Calculated properties

- orthorhombic Li3MgNiCrMo2O8 (space group C222): r2SCAN+U volume 9 Å³ per atom
- hexagonal ordered Rb0.5Na0.5S (space group P-62m): r2SCAN+rVV10 volume 29 Å³ per atom
- orthorhombic Zn4SnO5 (space group Pca2_1): r2SCAN+rVV10 volume 13 Å³ per atom
- Ca2VWO6 (space group P21/c): r2SCAN+U volume 12 Å³ per atom
- monoclinic Nb3In6Si (space group C2/m): r2SCAN volume 22 Å³ per atom
- InNbWN4 (space group P4122): r2SCAN volume 12 Å³ per atom
- orthorhombic PtGeO3 (space group Pmma), spin-unpolarized: r2SCAN volume 13 Å³ per atom
- orthorhombic ScFe4Si2 (space group Pnnm): r2SCAN volume 13 Å³ per atom
- monoclinic CsPt2In (space group C2/c): r2SCAN volume 26 Å³ per atom
- MnRhZnAl2 (space group I4mm): r2SCAN volume 14 Å³ per atom
- hexagonal SrHf2CoP4 (space group P6_3mc): r2SCAN volume 19 Å³ per atom
- triclinic Fe3N3H2 (space group P1): r2SCAN volume 10 Å³ per atom
- hexagonal PaIr3B2 (space group P6/mmm): r2SCAN volume 14 Å³ per atom
- Sc4ZrN2 (space group P63/mmc): r2SCAN volume 17 Å³ per atom
- hexagonal Nb2SiC (space group P6_3/mmc): r2SCAN volume 14 Å³ per atom
- triclinic BaLa3Y2ScHfO12 (space group P1): r2SCAN volume 15 Å³ per atom
- orthorhombic SnSb2Se3S (space group Pmc2_1): r2SCAN+rVV10 volume 27 Å³ per atom
- orthorhombic La4Mn3ZnSi4B12 (space group C222): r2SCAN volume 14 Å³ per atom
- rhombohedral Fe5AlMo2O12 (space group R3): r2SCAN+U volume 10 Å³ per atom
- AlCr4Se8 (space group F-43m): r2SCAN volume 22 Å³ per atom
- orthorhombic Sr5Be10Sc4O21 (space group Imm2): r2SCAN volume 11 Å³ per atom
- monoclinic Zn3Fe2SiS8 (space group Pc): r2SCAN volume 21 Å³ per atom
- Cs4Mg2CoMn(CN)12 (space group P4/mmm): r2SCAN volume 18 Å³ per atom
- monoclinic Ba2AgC (space group C2/m): r2SCAN volume 32 Å³ per atom
- triclinic Bi2CoTe5 (space group P1): r2SCAN+rVV10 volume 31 Å³ per atom
- orthorhombic Al2ZrO5 (space group Cmcm): r2SCAN volume 11 Å³ per atom
- HfZrSe2 (space group Pmma): r2SCAN+rVV10 volume 20 Å³ per atom
- monoclinic Ga2O3, spin-unpolarized: r2SCAN volume 10 Å³ per atom [expt.: Ga2O3 (C2/m): volume = 10.44 Å³/atom (273 K, diffraction)]
- CrRuO5 (space group P1): r2SCAN+rVV10 volume 14 Å³ per atom
- AlSi2Bi (space group C2/m), no spin: r2SCAN+rVV10 volume 23 Å³ per atom
- orthorhombic MgMn3CoNi3 (space group Pmmm): r2SCAN volume 12 Å³ per atom
- rhombohedral Ba2As (space group R-3m): r2SCAN volume 52 Å³ per atom [expt.: Ba2As (I4/mmm): volume = 38.07 Å³/atom (diffraction)]